Simulation summary

crystal, space group, expt., method, result
Mn2Sc2S5, P21, -, r²SCAN+rVV10, density 3.50 g/cm³; energy above competing phases 62 meV/atom; cohesive energy 5.08 eV/atom
TbZrVO6, P-1, -, r2SCAN, formation energy -3.40 eV/atom
YNb3C3, Cm, -, r2SCAN, volume 13.9 Å³/atom
TlGeSe3, Cc, -, r2SCAN, volume 31.7 Å³/atom
niobium(IV) oxide, I4/mmm, NbO2 (I41/a): volume = 11.72 Å³/atom (diffraction), r²SCANh, volume 13.3 Å³/atom
V2ZnCuO6, P1, -, r²SCAN+U, density 5.48 g/cm³
potassium metaantimonate, Fd-3m, -, r2SCAN, magnetic moment 0.00 μB/atom
HfInScS5, P-1, -, r²SCAN+rVV10, volume 22.7 Å³/atom